1. KAl2NbO6 (001) surface (C2/c), slab thickness = 5.7 Å: PBEsol mean distance to the closest neighbouring atom 1.876 Å, slab thickness between the outermost nuclei 4.131 Å, shortest interatomic distance d_min 1.754 Å
2. La2Rh3Ge (P63/mmc): MACE-MPA-0 (machine-learned potential) lowest zone-center optical phonon frequency (negative if imaginary) 34.36 cm-1
3. MnFe3Te4 (P-43m): N12 (remark: not the ground state) calculated band gap 0.0 eV
4. gamma-WO3: PBEsol calculated width of the largest electronic gap close to E_F 1.450 eV, calculated energy gap between occupied and unoccupied states 1.450 eV [experimental value: band gap 2.8 eV (approximate)]
5. Ga2Al2P3As (Pm), neutral phosphorus vacancy (V_P) (site 3 of 3), 32-site supercell, all Δμ = 0 relative to the elemental phases: r2SCAN ΔE_f 4.3 eV
6. Ti2V2AlN3 (P63/mmc), O substituting for N (next to 6 Ti), 16.7% O: OFR2 density of states N(E) averaged over approximately E_F ± 0.4 eV 0.535 states/eV per atom
7. Ba2IrBiN (P4/mmm), antimony dopant on an iridium site (Sb_Ir), 1 of 6 replaced: optPBE-vdW density of states N(E) averaged over approximately E_F ± 0.4 eV 0.465 states/eV per atom
8. LaZr2NbO8 (I-4), neutral lanthanum interstitial (La_i), 24-site supercell, all Δμ = 0 relative to the elemental phases: r2SCAN (remark: doubtful) ΔE_f 3.7 eV
9. Te (P212121), (010) surface, 17.0 Å film: HISS+SOC (remark: doubtful) calculated direct gap E_g,dir 0.969 eV [experimental value: bulk Te (P3121): band gap 0.33 eV]
10. Mn2AuS4 (Fd-3m), bismuth dopant on a gold site (Bi_Au), 1 of 4 replaced: HSE06 total magnetization of the cell 22 μ_B, maximum site-projected spin moment 3.744 μ_B
11. 5H-CaAlSi (P-6m2), tin dopant on a silicon site (Sn_Si) (site 3 of 3), 1 of 20 replaced: MS-B86bl (remark: doubtful: it includes the strain energy of another functional's geometry) ΔE_sub 0.2 eV
12. Cs3RbCd2Pb2 (Pm), aluminum dopant on a lead site (Al_Pb) (8-fold site), 1 of 8 replaced: TM total magnetization of the cell 1 μ_B, maximum site-projected spin moment 0.064 μ_B
13. Ni5In (100) surface (Cmmm), slab thickness = 3.6 Å: PBEsol magnetic moment 0.4 Bohr magnetons per atom
14. Mg4Rh2Ag3 (10-10) surface (P-3m1), slab thickness = 7.7 Å: mBEEF work function φ 4.0 eV
15. Hf2TiMoN2 (Amm2): r2SCAN+D3(BJ)-ATM+SOC density of states N(E) averaged over approximately E_F ± 0.2 eV 0.476 states/eV per atom
16. Fr2NaAlCl6 (Fm-3m): sX-LDA calculated direct gap E_g,dir 4.743 eV